Computed values

[Slack's formula on r2SCAN's elastic constants] chalcopyrite silver aluminium telluride: lattice thermal conductivity at 300 K from the Slack model = 1.36 W/mK
[Slack's formula on r2SCAN's elastic constants] In2Se2S (space group P61): lattice thermal conductivity at 300 K from the Slack model = 0.62 W/mK
[Slack's formula on r2SCAN's elastic constants] HfNF (space group P21/c): lattice thermal conductivity at 300 K from the Slack model = 3.64 W/mK
[Slack's formula on r2SCAN's elastic constants] alpha-zinc metaphosphate: lattice thermal conductivity at 300 K from the Slack model = 4.3 W/mK
[Slack's formula on r2SCAN+rVV10's elastic constants] ordered BeSe0.75S0.25 (space group P-4m2): lattice thermal conductivity at 300 K from the Slack model = 19.0 W/mK
[Slack's formula on r2SCAN's elastic constants] β-gallia: lattice thermal conductivity at 300 K from the Slack model = 8.96 W/mK; vs lab value: thermal conductivity 0.2 W/(cm K) (β)
[Slack's formula on r2SCAN+U's elastic constants] manganese iodate (space group P21): lattice thermal conductivity at 300 K from the Slack model = 1.3 W/mK
[Slack's formula on r2SCAN's elastic constants] Ag8SiS6 (space group Pna21): lattice thermal conductivity at 300 K from the Slack model = 0.1 W/mK; vs lab value: thermal conductivity 0.28 W/(m K) (polycrystal, 303 K, laser flash with calculated heat capacity)
[Slack's formula on r2SCAN+rVV10's elastic constants] SrCaMgP2 (space group Cmc21): lattice thermal conductivity at 300 K from the Slack model = 8.81 W/mK
[Slack's formula on r2SCAN's elastic constants] disilver trioxide (space group Fdd2): lattice thermal conductivity at 300 K from the Slack model = 2.6 W/mK
[Slack's formula on r2SCAN+rVV10's elastic constants] magnesium sulphide (space group F-43m): lattice thermal conductivity at 300 K from the Slack model = 5.5 W/mK
[Slack's formula on r2SCAN's elastic constants] Gd2HgO4 (space group P-3m1): lattice thermal conductivity at 300 K from the Slack model = 0.3 W/mK
[Slack's formula on r2SCAN's elastic constants] KAsO3 (space group P-1): lattice thermal conductivity at 300 K from the Slack model = 0.332 W/mK
[Slack's formula on r2SCAN+U's elastic constants] CuMnO2 (space group C2/m): lattice thermal conductivity at 300 K from the Slack model = 4.9 W/mK
[Slack's formula on r2SCAN's elastic constants] orthorhombic CaHfO3 (space group Pnma): lattice thermal conductivity at 300 K from the Slack model = 12.39 W/mK
[Slack's formula on r2SCAN+U's elastic constants] Ag3F8 (space group P21/c): lattice thermal conductivity at 300 K from the Slack model = 0.4 W/mK
[Slack's formula on r2SCAN's elastic constants] Ba3Lu4O9 (space group R3): lattice thermal conductivity at 300 K from the Slack model = 4.65 W/mK
[Slack's formula on r2SCAN's elastic constants] alumotantite (aluminium tantalate): lattice thermal conductivity at 300 K from the Slack model = 14.4 W/mK; vs lab value: AlTaO4 (C2/m): thermal conductivity 3.9 W/(m K) (polycrystal, 94.5% dense, 298 K, laser flash with DSC heat capacity)
[Slack's formula on r2SCAN+rVV10's elastic constants] LiNdCl4 (space group I41/a): lattice thermal conductivity at 300 K from the Slack model = 0.5 W/mK
[Slack's formula on r2SCAN's elastic constants] wolframite indium orthotantalate: lattice thermal conductivity at 300 K from the Slack model = 6.1 W/mK
[Slack's formula on r2SCAN's elastic constants] BaPdS2 (space group Cmcm): lattice thermal conductivity at 300 K from the Slack model = 1.7 W/mK